Simulation summary

Compound	Space group	Method	Remark	Highest optical phonon frequency at Γ [1/cm]	experimental value
indium vanadium oxide In₂V₂O₇	C2/m, #12	r²SCAN+U	without LO-TO splitting	792	-
Mg(IO₃)₂·H₂O	P2₁/c, #14	r²SCAN0	without LO-TO splitting	3796	-
lead titanium oxide Pb₂Ti₃O₈	P2₁/m, #11	r²SCANh	without LO-TO splitting	906	-
beta-Zn2P2O7	C2/m	hybrid DFT (HSE06)	without LO-TO splitting	1136	-
nickel orthogermanate	Fd-3m, #227	r²SCAN+U	without LO-TO splitting	755	-
strontium gallium oxide Sr₃Ga₂O₆	R-3, #148	hybrid DFT (HSE06)	without LO-TO splitting	805	-
barium gallium oxide Ba₅Ga₆O₁₄	Cmc2₁, #36	r²SCAN+rVV10	without LO-TO splitting	749	-
TiVO4	Cmmm	r²SCAN+U	without LO-TO splitting	815	-
scheelite-type scandium orthovanadate	-	DFT (r2SCAN)	without LO-TO splitting	839	highest zone-centre phonon 826.1 cm⁻¹ (powder, Raman)
Cu2ZnSiSe2S2	C2	r²SCAN+rVV10	without LO-TO splitting	485	-
lanthanum protactinium telluride LaPaTe₄	R-3m, #166	r²SCANh	without LO-TO splitting	140	-
double perovskite Gd₂O₆TiZn	-	r²SCAN+U	without LO-TO splitting	689	-
zinc cobalt iron oxide ZnCo₃Fe₈O₁₆	P-4m2, #115	r²SCAN+U	without LO-TO splitting	661	-
strontium titanium oxide Sr₂Ti₃O₈	C2/m, #12	r²SCANh	without LO-TO splitting	708	-
In₂O₅Si	Pnnm, #58	hybrid DFT (HSE06)	without LO-TO splitting	1003	-
indium titanium oxide In₂Ti₂O₇	Fd-3m, #227	r²SCANh	without LO-TO splitting	827	-